HSE06 run on monoclinic HfSn₅Se₁₂ (#5) (remark: doubtful: it includes the strain energy of another functional's geometry) finished: enthalpy of mixing ΔH_mix from the Fdd2 end members SnSe₂ and HfSe₂ = 49.90 meV per atom
HSE06 run on rhombohedral Ta₃Cr₂ (#166) finished: V/N = 15.4 Å³/atom
WC run on hexagonal Ba₃B₂Hf₃O₁₂ (#189) (remark: doubtful: it includes the strain energy of another functional's geometry) finished: formation energy from the elements = -3.19 eV/atom
N12 run on rhombohedral SnZnS₂ (#166) finished: near-Fermi-level density of states (DOS, window half-width ≈ 0.2 eV) = 0.061 states/eV per atom
MACE-MPA-0 (machine-learned potential) run on orthorhombic ZrPd₅ (#65) finished: lowest ω_opt(Γ) (< 0 if imaginary) = 105.9 cm^-1
r2SCAN run on monoclinic PbNb₂O₆ (#12), (001) in-plane biaxial strain of +3%, no out-of-plane cell relaxation finished: lowest ω_opt(Γ) (< 0 if imaginary) = 22.15 cm^-1
PBEsol+U run on trigonal BaNiZnF₆ (#149) finished: lowest ω_opt(Γ) (< 0 if imaginary) = 62.47 cm^-1
MACE-MPA-0 (machine-learned potential) run on trigonal TaTi₃C₂ (#164) finished: V/N = 13.3 Å³/atom
PBEsol run on Zn5SSe3Te (R3m) finished: me* = 0.09 m₀
PBEsol run on VS (Pnma), -1% biaxial strain in the (001) plane (remark: without LO-TO splitting) finished: ω_max(Γ) = 418 cm^-1
optB88-vdW run on cubic BaZrO₃, uniaxially strained by -2% along [001] finished: V/N = 15.0 Å³/atom [measured: unstrained BaZrO3 (Pm-3m): volume 14.73 Å³/atom (diffraction)]
PBEsol run on monoclinic Sr₆Se₃TeS₂ (#12), in the unit cell of Ba₆Se₃TeS₂ finished: calculated energy band gap = 2.27 eV
r2SCAN run on La2HfO5 (Cmcm) finished: formation energy from the elements = -3.69 eV/atom
PBEsol run on tetragonal WCoAl₅ (#123) finished: lowest ω_opt(Γ) (< 0 if imaginary) = 132.4 cm^-1
r2SCAN run on tetragonal ScAsO₄ (#88) finished: formation energy from the elements = -2.47 eV/atom
HSE06 run on cubic ordered Mg₀.₅Cd₀.₅Cu (#225) finished: V/N = 15.8 Å³/atom
PET-OMat-S (machine-learned potential) run on trigonal Ru₃AgNi₂ (#156) finished: formation energy from the elements = 0.17 eV/atom
r2SCAN+D3(BJ) run on SiTe (Cmc21), -3% biaxial strain in the (010) plane, other dimensions held (remark: without LO-TO splitting) finished: ω_max(Γ) = 538 cm^-1
rVV10 run on monoclinic SnFBr (#12), P = 8 GPa finished: a = 5.683 Å, b-axis lattice constant = 5.683 Å, lattice parameter c = 7.245 Å, density = 6.178 g/cc, (V − V0)/V0 = -13.93 %
r2SCAN+D3(BJ) run on cubic MgCdAl₄O₈ (#216) finished: formation energy from the elements = -3.00 eV/atom
HSE06 run on cubic Pd₃Ag (#221), (001) in-plane biaxial strain of -2.25%, no out-of-plane cell relaxation (remark: doubtful) finished: mean Fermi velocity ⟨vF⟩ = 4.099 10⁵ m/s
PET-OMAD-S (machine-learned potential) run on tetragonal Ta₃Ru (#123) finished: V/N = 16.5 Å³/atom
r2SCAN run on tetragonal Pt₂AgAu₅ (#139), ε = -3% along [110], all other strain components zero finished: lowest ω_opt(Γ) (< 0 if imaginary) = 57.73 cm^-1
HSE06 run on K2Pd3Te4 (Fmmm) finished: density = 5.391 g/cc, mean NN distance = 2.888 Å, a = 6.706 Å, b-axis lattice constant = 11.89 Å, lattice parameter c = 14.03 Å, average distance between Pd and its 4 nearest neighbours = 2.621 Å